Computed values

crystal; space group; case; method; remark; result; observed
AlAs2Ga2Sb (010); Imm2, #44; 6.2 Å slab; LAK; -; electron affinity 4.71 eV; -
B2CrW (010); Amm2, #38; 9.1 Å slab; PBE; doubtful; computed E_gap 0.00 eV; -
C2PdRb2; P-3m1, #164; -; HSE06@PBE; -; computed E_gap 2.55 eV; optical gap 2.77 eV (at the absorption edge's inflection point, at an unstated temperature, by diffuse reflectance, on a powder)
In2LiRu; Fm-3m, #225; neutral lithium vacancy, 32-site supercell, all Δμ = 0 relative to the elemental phases; PBEsol; -; ΔE_f 0.76 eV; -
6H-CSi; -; phosphorus on the carbon site (site 2 of 3), sublattice concentration 1/24; GFN1-xTB (tight binding); -; "computed largest energy gap near the Fermi level 1.264 eV; computed energy gap between occupied and unoccupied states 0.000 eV"; undoped CSi (6H, P63mc): band gap 2.9 eV (298 K)
CaF2 (010); Pmc21, #26; 16.7 Å slab; vdW-DF-cx; -; electron affinity 2.30 eV; -
L10 NiZn (110); P4/mmm, #123; 11.5 Å slab; PBE; -; "mean NN distance 2.492 Å; geometric slab thickness excluding atomic radii 9.750 Å; shortest nearest-neighbor distance 2.439 Å"; -
3R-NbSe2; R3m, #160; 2D slab, 2 layers thick; LDA; -; cleavage energy 0.32 J/m^2; -
HfTe2; P-3m1, #164; vanadium on the hafnium site, sublattice concentration 1/9; LDA; -; "electronic DOS in a window of about ±0.4 eV centered on the Fermi energy 0.419 states/eV per atom; total spin moment per cell 0.000 μB; largest single-site spin moment (m_max) 0.001 μB"; -
ordered Ga0.5Al0.5N (100); Pmn21, #31; 7.9 Å slab; HSE06@PBE; -; computed E_gap 3.34 eV; -
BaCa2F6; Immm, #71; -; PBE; -; θ_D^el 350.2 K; -
ordered MoS0.5Se1.5; P3m1, #156; phosphorus on the sulfur site, sublattice concentration 1/4; PET-OMAD-S (machine-learned potential); doubtful: it includes the strain energy of another functional's geometry; substitutional energy 1.37 eV; -
Ge2N4Si (010); P21/m, #11; 4.5 Å slab; HSE06@PBE; -; computed smallest valence-to-conduction band gap at the same k-point 1.818 eV; -
ordered Ga0.8Al0.2As; Cm, #8; neutral arsenic vacancy (site 1 of 5), 30-site supercell, all Δμ = 0 relative to the elemental phases; PBE+D3; doubtful: it includes the strain energy of another functional's geometry; ΔE_f 3.42 eV; -
MgTe; -; (11-20)-cut slab, ca. 9 Å thick, outermost tellurium exchanged for sulfur; PBEsol; -; "mean NN distance 2.494 Å; geometric thickness (center to center of the outermost atoms) 6.130 Å; substituent–host nearest-neighbor distance in the film 2.388 Å"; -
Ga3InSe3Te; P3m1, #156; -; PBE+D3(BJ); -; "computed energy gap between occupied and unoccupied states 0.000 eV; computed largest energy gap near the Fermi level 0.289 eV"; -
MoS2Se2W; P-6m2, #187; antimony on the tungsten site, dopant: Sb, 25%; RPBE; doubtful; "total spin moment per cell 0.161 μB; largest single-site spin moment (m_max) 0.030 μB"; -
ordered Hf0.5Ti0.5Si2; F222, #22; -; PET-OMat-S (machine-learned potential); -; incompressibility 134 GPa; -
NbMoN2; P-6m2; (11-20) surface, 8.8 Å film; PBE+D2; -; electronic DOS in a window of about ±0.2 eV centered on the Fermi energy 0.395 states/eV per atom; -
FeB-type YNi; Pnma; (001) surface, 5.4 Å film; r2SCAN; doubtful: it includes the strain energy of another functional's geometry; specific surface energy 1.30 J/m^2; -
LiNa2Sn; P63/mmc, #194; -; PET-OMat-S (machine-learned potential); -; incompressibility 20 GPa; -
AlLiSi2Y; Imm2, #44; -; PBE; -; volume 19.2 Å³ per atom; -
La4O4Se3; Amm2, #38; -; PBEsol; -; "computed largest energy gap near the Fermi level 1.157 eV; computed energy gap between occupied and unoccupied states 1.157 eV"; band gap 1.89 eV (diffuse reflectance)
Li2CrO4; Cmcm; -; PET-OMAD-S (machine-learned potential); -; "VRH shear modulus G 24.84 GPa; Hill Young's modulus E_H 64.59 GPa; highest Gamma-point phonon wavenumber of the calculated cell 953.1 cm^-1"; -